Computed values

With r²SCAN, we obtain for trigonal BaSi2 (uniaxial strain ε = -1.2% along [0001]) a volume of 25.3 Å³/atom. Experiment gives unstrained BaSi2 (P-3m1) a volume of 25.20 Å³/atom (diffraction). Calculations on cubic CoGe with HSE yield a volume of 11.8 Å³/atom. With LDA, we obtain for orthorhombic SrIrIn2 (Cmcm, no. 63) a volume of 22.6 Å³/atom. Calculations on hexagonal YNb2B6 (P6/mmm, no. 191) with optB86b-vdW yield a volume of 10.0 Å³/atom. Calculations on orthorhombic Mo2RhAl (Pmmm, no. 47) with PET-OMAD-S (machine-learned potential) yield a volume of 14.5 Å³/atom. With LDA, we obtain for monoclinic Cs2KTlF4 (Cm, no. 8) a volume of 22.5 Å³/atom. Calculations on trigonal YHf2N3 (P-3m1, no. 164) with PET-OMat-S (machine-learned potential) yield a volume of 12.5 Å³/atom. With SevenNet-0+D3(BJ) (machine-learned potential), we obtain for tetragonal LuSc3S4F4 (I4mm, no. 107) a volume of 14.1 Å³/atom. Calculations on monoclinic RbCsTl2BrCl3 (Pm, no. 6) with GGA-PBEsol yield a volume of 35.9 Å³/atom. Calculations on FeCo2Al4 (I4/mmm) with GGA-PBEsol yield a volume of 12.7 Å³/atom. Calculations on hexagonal AuLaO2 (P6_3/mmc, no. 194) with SCAN+rVV10 yield a volume of 15.6 Å³/atom. Calculations on monoclinic Tl2HSeBr (P2_1/m, no. 11) with r²SCAN+rVV10 yield a volume of 26.9 Å³/atom. Calculations on Sn2GeSTe2 (P3m1) (at 8 GPa) with GGA-PBEsol yield a volume of 23.7 Å³/atom. Calculations on orthorhombic WV3C4 (Amm2, no. 38) with r²SCAN yield a volume of 11.7 Å³/atom. With PET-OMAD-S (machine-learned potential), we obtain for tetragonal BaRh2AsP (I4mm, no. 107) a volume of 20.0 Å³/atom. Calculations on stannite Cu2HgGeTe4 (I-42m) with mBEEF yield a volume of 28.2 Å³/atom. With r²SCAN+SOC, we obtain for tetragonal TiZrBi (I4/mmm, no. 139) a volume of 22.3 Å³/atom. With r²SCAN, we obtain for hexagonal Zr3Ti3Ge2Sb (P-62m, no. 189) a volume of 19.0 Å³/atom. Calculations on cubic CoIn (Pm-3m, no. 221) with AM05 yield a volume of 14.6 Å³/atom. Calculations on monoclinic AlPO4 (P2_1, no. 4) (+1.2% isotropic strain within the (001) plane) with PET-OMat-S (machine-learned potential) yield a volume of 16.5 Å³/atom. In the lab, unstrained AlPO4 (P3121) shows a volume of 12.86 Å³/atom (diffraction). With GGA-PBEsol, we obtain for tetragonal LiAlI4 (I-4, no. 82) (-1% isotropic strain within the (100) plane) a volume of 38.7 Å³/atom. Calculations on MoAs (P-6m2) (-3% uniaxial strain along [0001]) with rSCAN yield a volume of 16.0 Å³/atom. With OFR2, we obtain for Y4MgZn (P4/mmm) a volume of 27.1 Å³/atom. With LDA, we obtain for rhombohedral Na2PbHgCl6 (R3, no. 146) (uniaxial strain ε = +1.5% along [1-100]) a volume of 24.5 Å³/atom. Calculations on monoclinic Ga2Sc3N5 (C2/m, no. 12) with r²SCAN yield a volume of 10.6 Å³/atom. With r²SCAN, we obtain for cubic MgTi3C (Pm-3m, no. 221) a volume of 15.3 Å³/atom. With r²SCAN, we obtain for hexagonal Lu4SnC2As (P-6m2, no. 187) a volume of 19.5 Å³/atom. With GGA-PBEsol, we obtain for K2TlI3 (Immm) a volume of 42.3 Å³/atom. With HISS, we obtain for tetragonal W3As4 (I4/mmm, no. 139) a volume of 15.5 Å³/atom. With HSE, we obtain for Tl3In2Cl2Br3 (Cm) (+1.2% biaxial strain in the (001) plane) a volume of 36.9 Å³/atom. Calculations on tetragonal Sr2AgO4 (I4/mmm, no. 139) with MACE-MPA-0 (machine-learned potential) yield a volume of 15.1 Å³/atom. Calculations on cubic Ta2NbRu (Fm-3m, no. 225) with r²SCAN yield a volume of 16.6 Å³/atom.